Computed values

[SevenNet-0 (machine-learned potential)] LaBiRuAlO6 (space group R3) (remark: without LO-TO splitting): highest zone-center phonon = 661 cm-1
[PBEsol] B2AsSb (space group R3m, #160), +1.5% uniaxial strain along [1-100] (remark: without LO-TO splitting): highest zone-center phonon = 670 cm-1
[HSE06] Zn2AgCu2Ca (space group P-3m1, #164) (remark: without LO-TO splitting): highest zone-center phonon = 192 cm-1
[SevenNet-l3i5 (machine-learned potential)] GaRhSr2 (space group R3m, #160) (remark: without LO-TO splitting): highest zone-center phonon = 217 cm-1
[HSE06+D3] NO2 (nitrogen dioxide) (space group P-1, #2), at 8 GPa (remark: without LO-TO splitting): highest zone-center phonon = 1925 cm-1 [measured: NO2 (Im-3) at ambient pressure: highest zone-centre phonon = 1724 cm⁻¹ (Raman)]
[PET-OMat-S (machine-learned potential)] V4SiS8 (space group F-43m, #216), on the lattice of V4SiSe8 (remark: without LO-TO splitting): highest zone-center phonon = 425 cm-1
[PET-MAD-S 1.6 (machine-learned potential)] TaP (tantalum phosphide) (space group I4_1md, #109), -3.6% uniaxial strain along [001], other dimensions held (remark: without LO-TO splitting): highest zone-center phonon = 414 cm-1 [measured: unstrained TaP (non-centrosymmetric body-centred tetragonal (NbAs type), I41md): highest zone-centre phonon = 410.9 cm⁻¹ (single crystal, 300 K, polarized micro-Raman)]
[r2SCAN] Sn2AgCuSc2S6 (space group Cm, #8) (remark: without LO-TO splitting): highest zone-center phonon = 354 cm-1
[PET-OMat-S (machine-learned potential)] Cu3Rh2 (space group I4/mmm, #139), at 4 GPa (remark: without LO-TO splitting): highest zone-center phonon = 255 cm-1
[PET-OMAD-S (machine-learned potential)] Cu2AgAsTe4 (space group I-42m, #121) (remark: without LO-TO splitting): highest zone-center phonon = 197 cm-1
[PBEsol] VTaZnO6 (space group P1, #1), +3% biaxial strain in the (001) plane, other dimensions held (remark: without LO-TO splitting): highest zone-center phonon = 975 cm-1
[r2SCAN] GaBP2 (space group R3m, #160), +3% biaxial strain in the (0001) plane (remark: without LO-TO splitting): highest zone-center phonon = 727 cm-1
[r2SCAN] ordered Ga0.2Al0.8P0.2As0.8 (space group Imm2, #44) (remark: without LO-TO splitting): highest zone-center phonon = 430 cm-1
[SevenNet-0 (machine-learned potential)] ordered Mg0.25Cd0.25Zn0.5Se (space group P-42m, #111) (remark: without LO-TO splitting): highest zone-center phonon = 263 cm-1
[PBEsol] LaAg4Al2 (space group I4/mmm) (remark: without LO-TO splitting): highest zone-center phonon = 354 cm-1
[HISS] PdGaAl (space group F-43m) (remark: without LO-TO splitting): highest zone-center phonon = 249 cm-1
[r2SCAN] Ni3CaSr2Si6 (space group C2/m, #12) (remark: without LO-TO splitting): highest zone-center phonon = 364 cm-1
[PBEsol] ordered Ba0.5Ca0.5Mo2O4 (space group Amm2, #38), +2.4% uniaxial strain along [001] (remark: without LO-TO splitting): highest zone-center phonon = 634 cm-1
[optB88-vdW] CdI2-type silicon disulfide, +1% uniaxial strain along [11-20], other dimensions held (remark: without LO-TO splitting): highest zone-center phonon = 545 cm-1 [measured: unstrained SiS2 (bulk chain structure of edge-sharing tetrahedra, Ibam): highest zone-centre phonon = 630 cm⁻¹ (Raman)]
[PBEsol] GaAl2Zr6C3 (space group C2/m, #12) (remark: without LO-TO splitting): highest zone-center phonon = 594 cm-1
[MACE-MPA-0 (machine-learned potential)] Bi2Ca3Ba3SbH3 (space group R32, #155), at 4 GPa (remark: without LO-TO splitting): highest zone-center phonon = 906 cm-1
[SevenNet-0 (machine-learned potential)] InCuGe2O6 (space group R3, #146) (remark: without LO-TO splitting): highest zone-center phonon = 669 cm-1
[HSE06] Zn2Au2Pd (space group R-3m, #166), at 1.5 GPa (remark: without LO-TO splitting): highest zone-center phonon = 179 cm-1
[PBEsol] AlPtTiLi (space group F-43m, #216) (remark: without LO-TO splitting): highest zone-center phonon = 443 cm-1